First-principles data

| formula | symmetry | theory | result | lab value |
|---|---|---|---|---|
| Pt$_2$Bi$_3$Sb (platinum bismuth antimonide) | P2$_1$ | optB86b-vdW | crystal density 12.50 g/cc; decomposition energy ΔE$_d$ (compound minus competing phases) 11 meV atom⁻¹; total density of states (TDOS) at E$_F$ 0.30 per eV per atom | - |
| YZr$_5$N$_6$ (yttrium zirconium nitride) | P$\bar{3}$m1 | DFT-r2SCAN | crystal density 7.02 g/cc; cohesive energy 7.05 eV/atom; total density of states (TDOS) at E$_F$ 0.285 per eV per atom | - |
| MgCrVO$_4$ (magnesium chromium vanadium oxide) | Imma | DFT (HSE06) | E$_g$ (HSE06 starting point for G₀W₀) 2.66 eV | - |
| RbCu$_2$VS$_4$ (rubidium copper vanadium sulfide) | Ama2 | DFT-r2SCAN | bulk modulus B 25 GPa | - |
| Cu$_2$CdSnSe$_3$S | Cm | DFT-r2SCAN | relative mass loss Δm/m$_0$ for the first Se removal step 15.7 % | - |
| RbInTe (rubidium indium telluride) | Cmcm | DFT-r2SCAN | cell volume per atom 39.7 Å3/atom | - |
| Ge$_2$TeS$_2$ | Cc | r2SCAN+rVV10 | bulk modulus B 7 GPa | - |
| aluminum selenide | Cc | the RPA on formation and cohesion (on r2SCAN's orbitals) | E$_f$ (RPA) -1.08 eV/atom; E$_{coh}$ (RPA) 3.79 eV/atom | formation enthalpy = -569 kJ/mol (298 K, thermochemical tables); Al2Se3 (phase not stated): cohesive energy = 3.93 eV per atom (heats of formation) |